L12 Ni₃Sn (space group Pm3̄m) (biaxial ε∥ = +1.5%, (001) plane) was studied in PET-MAD-S 1.6 (machine-learned potential), where its lowest q = 0 optical phonon frequency ν_opt (minus sign if imaginary) equals 142.5 1/cm. Within hybrid DFT (HSE06), zircon LuO₄V (biaxial ε∥ = +2.4%, (001) plane) is found to have a volume of 13.3 Å3/atom. In experiments on unstrained LuO4V (I41/amd), the volume is 12.80 Å³/atom (298 K, diffraction). Cl₆RbRe (space group R3̄) (biaxial ε∥ = -1%, (101̄0) plane) was studied in DFT (PBEsol), where its density of states within about 0.2 eV of the Fermi energy equals 0.561 states/eV per atom, its spin polarization P close to the Fermi level equals 99.97 %, its maximum local spin moment equals 1.251 μB, its ΔE vs. the undeformed cell equals 0.339 meV per atom and its direction-averaged in-plane stress σip (positive for tension) equals -0.233 GPa. Mn4Al3Si (space group P4/mmm) was studied in PET-OMat-S (machine-learned potential), where its E_f equals -0.31 eV per atom. Bi₂NaO₆Ta (space group R3) (biaxial ε∥ = +1.5%, (101̄0) plane) was studied in AM05, where its volume equals 14.7 Å3/atom. Within PET-OMat-S (machine-learned potential), Al₃CHf₆N₂ (space group C2/m) is found to have an E_f of -0.96 eV per atom. Co₂Si (space group Fm3̄m) (biaxial ε∥ = -2%, (001) plane) was studied in hybrid DFT (HSE06) (remark: doubtful), where its ΔE vs. the undeformed cell equals -298.7 meV per atom and its direction-averaged in-plane stress σip (positive for tension) equals 2.901 GPa. Al4O4I3Br (space group Cm) was studied in rVV10 (remark: without LO-TO splitting), where its highest Γ-point phonon frequency equals 645 1/cm.